Task: estimate the DFT-r2SCAN result for LuO₈Rb₃V₂ in P-3m1, No. 164 (remark: has imaginary modes; without LO-TO splitting).
Answer: highest phonon wavenumber at q = 0 (without LO–TO splitting) 957 cm-1

Task: estimate the DFT-r2SCAN result for MoNNa₃O₃ in Pmn2₁, No. 31 (remark: without LO-TO splitting).
Answer: highest phonon wavenumber at q = 0 (without LO–TO splitting) 987 cm-1

Task: estimate the DFT-r2SCAN result for Ba3Er4O9 in R32 (remark: without LO-TO splitting).
Answer: highest phonon wavenumber at q = 0 (without LO–TO splitting) 686 cm-1

Task: estimate the DFT-r2SCAN result for β-K2CO3 in C2/c (remark: without LO-TO splitting).
Answer: highest phonon wavenumber at q = 0 (without LO–TO splitting) 1422 cm-1

Task: estimate the r2SCAN+rVV10 result for BiNSr₃ in P6₃/mmc, No. 194 (remark: without LO-TO splitting).
Answer: highest phonon wavenumber at q = 0 (without LO–TO splitting) 532 cm-1

Q: What does r2SCAN+rVV10 give for K3AsS3 in P213 (remark: without LO-TO splitting)?
A: The highest phonon wavenumber at q = 0 (without LO–TO splitting) is 366 cm-1.

Task: estimate the r2SCAN+U result for FeIrLaO₆ in P312, No. 149 (remark: without LO-TO splitting).
Answer: highest phonon wavenumber at q = 0 (without LO–TO splitting) 723 cm-1

Task: estimate the r2SCAN+U result for Fe4O5 in Cmcm (remark: without LO-TO splitting).
Answer: highest phonon wavenumber at q = 0 (without LO–TO splitting) 605 cm-1

Task: estimate the DFT-r2SCAN result for AgC₄O₁₂Zn₃ in C2, No. 5 (remark: without LO-TO splitting).
Answer: highest phonon wavenumber at q = 0 (without LO–TO splitting) 1507 cm-1

Q: What does DFT-r2SCAN give for Li₃N in P6/mmm, No. 191 (remark: has imaginary modes; without LO-TO splitting)?
A: The highest phonon wavenumber at q = 0 (without LO–TO splitting) is 682 cm-1.

Task: estimate the DFT-r2SCAN result for AgAsIrO₆ in P-31c, No. 163 (remark: without LO-TO splitting).
Answer: highest phonon wavenumber at q = 0 (without LO–TO splitting) 690 cm-1

Q: What does r2SCAN+U give for Magnéli phase O₅V₃ in P2/c, No. 13 (remark: without LO-TO splitting)?
A: The highest phonon wavenumber at q = 0 (without LO–TO splitting) is 745 cm-1.

Task: estimate the DFT-r2SCAN result for SmPO4 in P6422 (remark: without LO-TO splitting).
Answer: highest phonon wavenumber at q = 0 (without LO–TO splitting) 1115 cm-1

Q: What does DFT-r2SCAN give for Ge₆HfMn₆ in P6/mmm, No. 191 (remark: without LO-TO splitting)?
A: The highest phonon wavenumber at q = 0 (without LO–TO splitting) is 359 cm-1.

Task: estimate the DFT-r2SCAN result for Bi₅Co₅Nb₄ in I-4, No. 82 (remark: without LO-TO splitting).
Answer: highest phonon wavenumber at q = 0 (without LO–TO splitting) 274 cm-1

Task: estimate the DFT-r2SCAN result for CrNaSe₂ in R-3m, No. 166 (remark: without LO-TO splitting).
Answer: highest phonon wavenumber at q = 0 (without LO–TO splitting) 277 cm-1

Q: What does DFT-r2SCAN give for H₆Na₂Pt in Fm-3m, No. 225 (remark: without LO-TO splitting)?
A: The highest phonon wavenumber at q = 0 (without LO–TO splitting) is 2169 cm-1.

Q: What does r2SCAN+U give for FeO₆SrTe in C2, No. 5 (remark: without LO-TO splitting)?
A: The highest phonon wavenumber at q = 0 (without LO–TO splitting) is 716 cm-1.

Task: estimate the r2SCAN+rVV10 result for Ag₂F₈Ge in C2/m, No. 12 (remark: without LO-TO splitting).
Answer: highest phonon wavenumber at q = 0 (without LO–TO splitting) 633 cm-1

Task: estimate the DFT-r2SCAN result for IrZr₂ in I4/mcm, No. 140 (remark: has imaginary modes; without LO-TO splitting).
Answer: highest phonon wavenumber at q = 0 (without LO–TO splitting) 202 cm-1

Task: estimate the DFT-r2SCAN result for Li4TaO5 in I4/m (remark: has imaginary modes; without LO-TO splitting).
Answer: highest phonon wavenumber at q = 0 (without LO–TO splitting) 721 cm-1

In experiments on InNbO4 (P2/c), the highest zone-centre phonon is 817 cm⁻¹ (powder, Raman spectroscopy).
Q: What does DFT-r2SCAN give for InNbO4 in P2/c (remark: without LO-TO splitting)?
A: The highest phonon wavenumber at q = 0 (without LO–TO splitting) is 807 cm-1.

Q: What does DFT-r2SCAN give for Ca₃N₆SnZr₂ in C2/m, No. 12 (remark: without LO-TO splitting)?
A: The highest phonon wavenumber at q = 0 (without LO–TO splitting) is 613 cm-1.

Q: What does r2SCAN+U give for GaLa₂NiO₆ in C2/m, No. 12 (remark: has imaginary modes; without LO-TO splitting)?
A: The highest phonon wavenumber at q = 0 (without LO–TO splitting) is 680 cm-1.

Task: estimate the r2SCAN+rVV10 result for C₅H₈BF₃N₂ in P2₁/m, No. 11 (remark: has imaginary modes; without LO-TO splitting).
Answer: highest phonon wavenumber at q = 0 (without LO–TO splitting) 3295 cm-1

Task: estimate the r2SCAN+U result for MnHfO3 in R-3 (remark: without LO-TO splitting).
Answer: highest phonon wavenumber at q = 0 (without LO–TO splitting) 656 cm-1

Task: estimate the r2SCAN+rVV10 result for C₁₂H₈CdN₁₀S₂ in Aea2, No. 41 (remark: without LO-TO splitting).
Answer: highest phonon wavenumber at q = 0 (without LO–TO splitting) 3261 cm-1

Q: What does DFT-r2SCAN give for Ba₂F₆Zn in I4/mmm, No. 139 (remark: without LO-TO splitting)?
A: The highest phonon wavenumber at q = 0 (without LO–TO splitting) is 474 cm-1.

Task: estimate the r2SCAN+rVV10 result for Cl₄NRe in I4, No. 79 (remark: without LO-TO splitting).
Answer: highest phonon wavenumber at q = 0 (without LO–TO splitting) 1043 cm-1

Task: estimate the DFT-r2SCAN result for Ga2GeSe in I-42d (remark: without LO-TO splitting).
Answer: highest phonon wavenumber at q = 0 (without LO–TO splitting) 297 cm-1

Task: estimate the r2SCAN+U result for BaFe₂HoO₅ in Pmma, No. 51 (remark: has imaginary modes; without LO-TO splitting).
Answer: highest phonon wavenumber at q = 0 (without LO–TO splitting) 634 cm-1

Task: estimate the DFT-r2SCAN result for Cr₂K₂O₇ in C2/c, No. 15 (remark: without LO-TO splitting).
Answer: highest phonon wavenumber at q = 0 (without LO–TO splitting) 1014 cm-1